Simulation summary

crystal	space group	functional	V/N [Å^3/atom]	measured
NiIr₃B₃	R3̄	r2SCAN meta-GGA	10.9	-
SrSc17B36	R-3m	r2SCAN meta-GGA	10.3	-
tetragonal As₂O₅	-	HSE06 hybrid DFT	12.2	As2O5 (P212121): volume 12.07 Å³/atom (diffraction)
NaFeTi₃O₈	Cm	r2SCAN+U	11.2	-
Ba₂₄Sr₁₁CrO₃₆	Pm	r2SCAN0	19.5	-
TlAuCl4	C2/c	r2SCAN+rVV10	27.1	volume 28.26 Å³/atom (diffraction)
Sc₃Pd₂In₃	P6̄2m	r2SCAN meta-GGA	20.3	-
Rb₂In₄O₇	P3̄1m	r2SCAN meta-GGA	15.7	-
MgMnTi(PO₄)₃	Cc	r2SCAN+U	12.0	-
MgZn₂S₃	Cc	r2SCAN meta-GGA	20.6	-
NaHf₃Te₆	P3̄m1	rev-vdW-DF2	28.9	-
Ca₄MgO₅	I4	r2SCAN+rVV10	12.8	-